DFT results

Crystal & Symmetry & Functional & Volume [Å³ per atom] & observed \\
\hline
Zn13In & Fm-3c, No. 226 & r²SCAN & 15.9 & - \\
K2BaHg2Se4 & C2/m, No. 12 & r2SCAN+rVV10 & 31.1 & - \\
Ca2ZnSb2 & P2_1/c, No. 14 & r2SCAN+rVV10 & 27.7 & - \\
Cs2TcClF5 & I4mm, No. 107 & r²SCAN & 22.5 & - \\
Y2CrCoSi2C & Cm & r²SCAN & 15.8 & - \\
BaTi12S16 & Cm, No. 8 & r²SCAN & 18.3 & - \\
sodium selenate (Na2SeO4) & Cmcm, No. 63 & r²SCAN & 13.7 & Na2SeO4 (Fddd): volume = 13.94 Å³/atom (diffraction) \\
AcMgH5 & Cmcm, No. 63 & r²SCAN & 10.8 & - \\
ordered Ba0.5Sr1.5Au & C2/m, No. 12 & r²SCAN & 39.8 & - \\
RhTa3S6 & P6_322, No. 182 & r²SCAN & 17.3 & - \\
Mg2Sc3CrS8 & R-3m & r²SCAN & 20.9 & - \\
Hf2TaAu & P4/mmm, No. 123 & r²SCAN & 19.6 & - \\
Ho4B6O15 & C2/c, No. 15 & r²SCAN & 9.4 & - \\
ZrTiCS & P-3m1, No. 164 & r²SCAN & 14.0 & - \\
ScCo4Si2 & P4_2/mnm, No. 136 & r²SCAN & 12.6 & - \\
CsRb2HgF6 & P2_1/c, No. 14 & r²SCAN & 21.8 & - \\